Calculations on Pca21-phase HfO2 doped with 12.5% Y and 6.25% Ti (cation-site basis) and containing 3.12% compensating O vacancies (O-site basis) (unstressed, disorder represented by a single Hf26Y4Ti2O62 quasirandom cell) with r²SCAN+rVV10 (remark: not checked against measurements; the polar phase is strongly distorted) yield a lattice constant a of 5.200 Å, a lattice constant b of 5.069 Å and a lattice constant c of 5.080 Å.

With r²SCAN, we obtain for L21 Au2ScAl (remark: the lattice has imaginary phonons at 295 K in one or more functionals) a lattice constant a of 6.5493 Å. In the lab, it shows a = 6.53 Å.

Calculations on polar orthorhombic HfO2 (space group 29) with cation-site Ba at 3.12% and compensating O vacancies on 1.56% of the O sublattice ((111) film, +3% biaxial strain, one Hf31BaO63 SQS) with GGA-PBEsol (remark: not checked against measurements) yield a lattice constant a of 5.322 Å, a lattice constant b of 5.086 Å and a lattice constant c of 5.115 Å.

Calculations on titanium-doped ZrO2 in the polar Pca2_1 phase, Ti on 6.25% of cation sites ((111) film, 0% biaxial strain, one Zr30Ti2O64 SQS) with r²SCAN+rVV10 (remark: not checked against measurements) yield a lattice constant a of 5.267 Å, a lattice constant b of 5.037 Å and a lattice constant c of 5.064 Å.

Calculations on wurtzite Al0.75Sc0.25N alloyed with Ca and Zr at 8.33% and 8.33% of the cation sites, respectively (unstressed, disorder represented by a single Al28Sc12Zr4Ca4N48 quasirandom cell) with LDA (remark: not checked against measurements) yield a lattice constant a of 3.322 Å and a lattice constant c of 4.927 Å.

With r²SCAN, we obtain for wurtzite AlN alloyed with Li and Ti at 2.08% and 4.17% of the cation sites, respectively (unstressed, disorder represented by a single Al45Ti2LiN48 quasirandom cell) (remark: not checked against measurements) a lattice constant a of 3.121 Å and a lattice constant c of 4.978 Å.

Calculations on D022 VNi3 (I4/mmm) with RPBE yield a lattice constant a of 3.5596 Å and a lattice constant c of 7.2737 Å. In experiments on it, a = 3.55 Å (TiAl3 type (DO22)).

With r²SCAN+rVV10, we obtain for the 4-formula-unit SrTiO3 perovskite supercell with 1 Zr substituted for Ti (coherent epitaxial (001) film on SrRuO3 substrate, space group P4, axes a_pc ≤ b_pc) (remark: not checked against measurements; functionals give different space groups; for one orientation of the dopants) a lattice constant a of 3.910 Å, a lattice constant b of 3.910 Å, a lattice constant c of 4.017 Å, a volume per formula unit of 61.40 Å³ and a mean bond angle at the anions that join octahedra of 169.4 degrees.

Calculations on zinc blende GaN with Be on 12.5% of the cation sites and compensating vacancies on 4.17% of the N sites (stress-free, one quasi-random Ga42Be6N46 cell) with LDA (remark: not checked against measurements) yield a lattice constant a of 4.416 Å.

With GGA-PBEsol, we obtain for polar orthorhombic (Pca21) Hf0.75Zr0.25O2 with Ga on 6.25% of the cation sites and compensating vacancies on 1.56% of the O sites (stress-free, one quasi-random Hf23Zr7Ga2O63 cell) (remark: not checked against measurements) a lattice constant a of 5.231 Å, a lattice constant b of 5.014 Å and a lattice constant c of 5.047 Å.

With r²SCAN, we obtain for vacancy-compensated Ti-doped GaN in the layered hexagonal phase, kept flat, with 12.5% Ti and 4.17% vacancies per cation site (unstressed, disorder represented by a single Ga40Ti6N48 quasirandom cell) (remark: not checked against measurements) a lattice constant a of 3.324 Å and a lattice constant c of 4.645 Å.

Calculations on germanium-doped rocksalt AlN, dopant site fraction 6.25%, compensating cation-vacancy site fraction 2.08% (unstressed, disorder represented by a single Al44Ge3N48 quasirandom cell) with r²SCAN (remark: not checked against measurements) yield a lattice constant a of 4.048 Å.

With GGA-PBEsol, we obtain for Ba2N (R-3m) (remark: without dispersion, so weakly bound layers or chains may lie too far apart) a lattice constant a (hexagonal axes) of 3.924 Å and a lattice constant c (hexagonal axes) of 22.471 Å.

With r²SCAN, we obtain for wurtzite AlN alloyed with B and Gd at 8.33% and 8.33% of the cation sites, respectively (unstressed, disorder represented by a single Al40B4Gd4N48 quasirandom cell) (remark: not checked against measurements) a lattice constant a of 3.146 Å and a lattice constant c of 4.966 Å.

Calculations on rutile TiO2 ((101) film strained 50% of the way to the lattice of RuO2, space group P21/c, the ideal rutile cell's axes) with r²SCAN+rVV10 (remark: not checked against measurements) yield a lattice constant a of 4.596 Å, a lattice constant b of 4.525 Å, a lattice constant c of 2.956 Å, a volume per formula unit of 30.74 Å³ and a largest deviation of a cell angle from 90° of 0.5 degrees.

Calculations on wurtzite AlN alloyed with Mg and Mo at 25% and 8.33% of the cation sites, respectively (unstressed, disorder represented by a single Al32Mg12Mo4N48 quasirandom cell) with LDA (remark: not checked against measurements) yield a lattice constant a of 3.186 Å and a lattice constant c of 4.995 Å.

With HSE, we obtain for wurtzite Al0.67Sc0.33N with 12.5% In on the cation sublattice (unstressed, disorder represented by a single Al26Sc16In6N48 quasirandom cell) (remark: not checked against measurements) a lattice constant a of 3.311 Å and a lattice constant c of 5.100 Å.

With GGA-PBEsol, we obtain for anion-substituted WZ ZnO ([Se] = 4.17% of anions) (variable-cell relaxation to zero stress, Zn48O46Se2 supercell) (remark: not checked against measurements) a lattice constant a of 3.257 Å and a lattice constant c of 5.260 Å.

With GGA-PBEsol, we obtain for polar orthorhombic HfO2 (space group 29) with cation-site Yb at 18.8% and compensating O vacancies on 4.69% of the O sublattice (unstressed, disorder represented by a single Hf26Yb6O61 quasirandom cell) (remark: not checked against measurements; the polar phase is strongly distorted; a more distorted form of the stress-free polar phase is lower) a lattice constant a of 5.195 Å, a lattice constant b of 5.071 Å and a lattice constant c of 5.118 Å.

Calculations on ullmannite-type NiSbSe with r²SCAN yield a lattice constant a of 6.101 Å. Experimentally, NiSbSe (P213) has a = 6.09 Å.

Calculations on B2 YAu (Pm-3m) with GGA-PBEsol yield a lattice constant a of 3.550 Å. Experiment gives it a = 3.559 Å (diffraction).

Calculations on a random zinc-blende Zn0.833Be0.167Se alloy with r²SCAN yield a lattice constant a of 5.582 Å, a mean Be-Se bond length of 2.276 Å and a mean Se-Zn bond length of 2.448 Å.

Calculations on magnesium and zirconium co-doped zinc blende AlN, 8.33 at.% Mg and 8.33 at.% Zr on the cation sublattice (unstressed, disorder represented by a single Al40Mg4Zr4N48 quasirandom cell) with r²SCAN+rVV10 (remark: not checked against measurements) yield a lattice constant a of 4.443 Å.

Calculations on polar orthorhombic Hf0.5Zr0.5O2 (space group 29) with cation-site Sc at 6.25% and compensating O vacancies on 1.56% of the O sublattice ((001) film, 0% biaxial strain, one Hf15Zr15Sc2O63 SQS) with r²SCAN (remark: not checked against measurements) yield a lattice constant a of 5.257 Å, a lattice constant b of 5.051 Å and a lattice constant c of 5.088 Å.